With rVV10, we obtain for As4O5 [P21/m] a cell volume per atom of 17 Å³ per atom.
Calculations on AgInTe2 [P-4m2] with DFT-PBEsol yield a cell volume per atom of 33 Å³ per atom. Experimentally, AgInTe2 (I-42d) has a volume of 33.02 Å³/atom (diffraction).
Calculations on HfTeH₂ [R3m, #160] with DFT-HSE06 yield a theoretical bandgap energy of 0.8 eV.
With DFT-PBEsol, we obtain for RhPdZnGa [F4̄3m, #216] (remark: without LO-TO splitting) a highest phonon wavenumber at q = 0 (without LO–TO splitting) of 202 1/cm.
With DFT-r2SCAN, we obtain for Au2SnGeTe4 [Fmm2] (on the lattice of Ag2SnGeTe4) a theoretical bandgap energy of 0.0 eV.
With DFT-HSE06, we obtain for MgGeBi₂ [I4̄2d, #122] a cell volume per atom of 34 Å³ per atom.
With r2SCAN+rVV10, we obtain for ZrCuIn [P6₃/mmc, #194] a cell volume per atom of 18 Å³ per atom.
With DFT (LDA), we obtain for chalcopyrite cadmium silicon diarsenide a formation enthalpy of -0.1 eV atom⁻¹. Experimentally, CdSiAs2 (I-42d) has a formation enthalpy of -74.5 kJ/mol.